C15 Cr2Nb (Fd-3m) / r2SCAN+D4 / lattice constant a: 6.901 Å; vs expt.: a = 6.99 Å (MgCu2 type)
AlNaGe (P4/nmm) / r2SCANh / formation energy: -0.3 eV per atom
TeI4 (I41/amd) / MS2 / lattice constant a: 17.446 Å / lattice constant c: 12.075 Å; vs expt.: a = 16.12, c = 11.2 Å (tetragonal, X-ray diffraction)
perovskite TiYO3 (Pnma) / B3LYP / computed least direct gap: 2.44 eV; vs expt.: band gap = 1.0 eV (orthorhombic perovskite, Mott gap)
L12 PdAu3 (Pm-3m) / r2SCAN-L / volume: 17 Å³ per atom
Sn3CdCs2Se8 (P212121) / BEEF-vdW / lattice constant a: 8.201 Å / lattice constant b: 13.654 Å / lattice constant c: 19.083 Å; vs expt.: a = 7.934, b = 12.734, c = 18.539 Å (293 K, diffraction, on the paper's own axes)
1T-HfTe2 / revPBE (remark: it relaxed far from the starting structure) / lattice constant a: 4.030 Å / lattice constant c: 9.962 Å; vs expt.: a = 3.95, c = 6.69 Å (1T)
rock-salt PbTe (Fm-3m) / MS2 / lattice constant a: 6.444 Å; vs expt.: a = 6.46 Å (cubic, 298 K)